Task: estimate the HSE06 result for a F dopant on an O site in FrAsTeO₆ in P312 (1/18 substitution) (remark: doubtful: the result may have an error that comes from the set-up or the analysis).
Answer: mean distance between the dopant and its 2 nearest neighbours 2.153 Å

Q: What does HSE06 give for the (11-20) surface of Sc4Cu2ZnAl in R-3m (7.0 Å film)?
A: The theoretical electronic band gap is 0.0 eV.

Q: What does DD-r²SCANH give for a neutral Al monovacancy (site 1 of 5) in ordered AlAs₀.₄Sb₀.₆ in R3m (40-atom supercell)?
A: The theoretical largest energy gap near the Fermi level is 0.807 eV and the theoretical occupied-unoccupied gap is 0.000 eV.

Q: What does r2SCAN give for a Fe dopant on a Zn site in hexagonal ZnTe in P6₃mc (dopant: Fe, 12.5%) (remark: doubtful)?
A: The theoretical largest energy gap near the Fermi level is 0.654 eV and the theoretical occupied-unoccupied gap is 0.654 eV.
As measured, ZnTe (P63mc) has a band gap of 2.3 eV (nanostructure, micro-photoluminescence of single nanowires at room temperature).

Q: What does r²SCAN+rVV10 give for a neutral Mo monovacancy (site 1 of 2) in Mo₃VTe₈ in P-6m2 (36-atom supercell) (remark: doubtful: the moment doesn't fit the electron count, so bands are partly filled on this k-mesh)?
A: The theoretical occupied-unoccupied gap is 0.000 eV.

Q: What does HSE06 give for the (110) facet of AgCu₄Zn₅ in P4/mmm (4.0 Å thick film)?
A: The vacuum work function is 4.3 eV.

Task: estimate the rev-vdW-DF2 result for Sc₅As₂Se₂ in Cmce.
Answer: DOS near E_F (about ±0.4 eV) 0.785 states/eV per atom

Q: What does r²SCAN+rVV10+SOC give for the (11-20) facet of Sc₄RhInGa₂ in R-3m (7.1 Å thick film) (remark: doubtful: it includes the strain energy of another functional's geometry)?
A: The γ_surf is 1.4 J m-2.

Q: What does LDA give for the (010) facet of FeIr₅ in Cm (6.8 Å thick film)?
A: The magnetic moment is 0.5 μB per atom.

Task: estimate the vdW-DF-cx result for a neutral Al monovacancy (site 3 of 5) in Ga₃Al₅PAs₇ in Pm (pure-element reservoirs, 32-atom supercell) (remark: doubtful: it includes the strain energy of another functional's geometry).
Answer: E_f 3.7 eV

Q: What does HSE06 give for Ba₃SrNb₂O₉ in P-3m1?
A: The theoretical largest energy gap near the Fermi level is 4.455 eV and the theoretical occupied-unoccupied gap is 4.455 eV.

Q: What does HISS give for the (11-20) surface of Y4SnC2Bi in P-6m2 (7.2 Å film)?
A: The DOS near E_F (about ±0.2 eV) is 0.265 states/eV per atom.

Q: What does OFR2 give for neutral Zr on the Au site in Zr₄AuGa in P4/mcc (pure-element reservoirs, 24-atom supercell) (remark: doubtful: it includes the strain energy of another functional's geometry)?
A: The E_f is 1.5 eV.

Q: What does rVV10 give for a neutral Se-on-W antisite (next to 6 S) in W3VS6Se2 in Imm2 (24-atom cell)?
A: The DOS near E_F (about ±0.4 eV) is 0.306 states/eV per atom.

Task: estimate the r²SCAN+D3(BJ) result for a Cl dopant on an O site in a sheet of TeO₃ (1/24 substitution) (remark: doubtful).
Answer: net magnetic moment of the simulation cell (spin only) 0.500 μ_B and highest spin moment of any atom 0.067 μ_B

Q: What does r2SCAN give for the (100) surface of ZrIr2In in I4/mmm (6.4 Å film)?
A: The γ_surf is 2.1 J m-2.